{"compound": "MgV₄S₅", "space_group": "No. 2", "method": "r²SCAN+rVV10", "spin polarisation of a current along its best direction [%]": 0.0, "largest altermagnetic splitting [eV]": 0.00, "mean altermagnetic splitting [eV]": 0.000, "lead of the best altermagnetic order over the best other [meV per magnetic atom]": -4.9}
{"compound": "Pb₃Hf₂O₇", "space_group": "No. 139", "method": "HSE06+D3", "net magnetic moment [μB/atom]": 0.00}
{"compound": "VSiO₃", "space_group": "No. 148", "system": "bands: r2scan", "method": "DFT-r2SCAN", "width W of the frontier d bands [eV]": 2.47, "strongest hopping in the frontier d bands [eV]": 0.766, "spread of the frontier d orbitals' levels [eV]": 0.06}
{"compound": "BaMg2Bi2", "space_group": "P-3m1", "method": "mBJ", "computed excess of the least direct gap over the band gap in mBJ [eV]": 0.03}
{"compound": "Eu₄B₂O₉", "space_group": "No. 2", "method": "DFT-r2SCAN", "volume [Å³/atom]": 13.3}
{"compound": "cubic perovskite NaMgF₃", "experiment": "NaMgF3 (neighborite, perovskite type, Pcmn, Pnma): density 3.058 g/cm³ (X-ray density)", "method": "DFT-r2SCAN", "density [g/cm³]": 2.95, "energy above competing phases [meV/atom]": 50, "cohesive energy [eV/atom]": 4.55}
{"compound": "LiP", "space_group": "No. 14", "method": "DFT-HSE06", "computed band gap [eV]": 1.49}
{"compound": "ZnMn₂O₄", "space_group": "No. 74", "experiment": "ZnMn2O4 (hetaerolite, I41/amd): density 5.23 g/cm³ (calculated from X-ray cell)", "method": "DFT-PBE", "density [g/cm³]": 5.26, "energy above competing phases [meV/atom]": 77, "cohesive energy [eV/atom]": 4.59, "states at Fermi level [per eV per atom]": 0.02}
{"compound": "Y₃O₄Cl", "space_group": "No. 63", "method": "DFT-HSE06", "formation energy [eV/atom]": -3.55}
{"compound": "Zn₃TaO₃F₅", "space_group": "No. 25", "method": "DFT-r2SCAN", "formation energy [eV/atom]": -2.66}
{"compound": "EuHCl", "space_group": "P4/nmm", "method": "PBEsol with Hubbard-I f levels", "computed gap in the Hubbard-I limit, where it is zero or a 4f level sets it [eV]": 2.3}
{"compound": "Ba₁₄Mn₁₄WO₃₁", "space_group": "No. 196", "method": "r²SCAN+U", "formation energy [eV/atom]": -2.38}
{"compound": "MoTe₂", "space_group": "No. 187", "experiment": "MoTe2 (P21/m): formation enthalpy -84 kJ/mol (powder, 298.15 K, quoted from O'Hare and Hope)", "method": "r²SCAN+D4", "formation energy [eV/atom]": -0.28}
{"compound": "NaF₂(BF₄)", "space_group": "No. 12", "method": "DFT-r2SCAN", "net magnetic moment [μB/atom]": 0.00}
{"compound": "LaCu", "space_group": "No. 221", "method": "DFT-r2SCAN", "density [g/cm³]": 6.93, "energy above competing phases [meV/atom]": 53, "cohesive energy [eV/atom]": 4.02, "states at Fermi level [per eV per atom]": 0.68}
{"compound": "CaCu5-type ThFe₅", "method": "DFT-r2SCAN", "density [g/cm³]": 9.27, "energy above competing phases [meV/atom]": 17, "cohesive energy [eV/atom]": 4.86, "states at Fermi level [per eV per atom]": 0.70}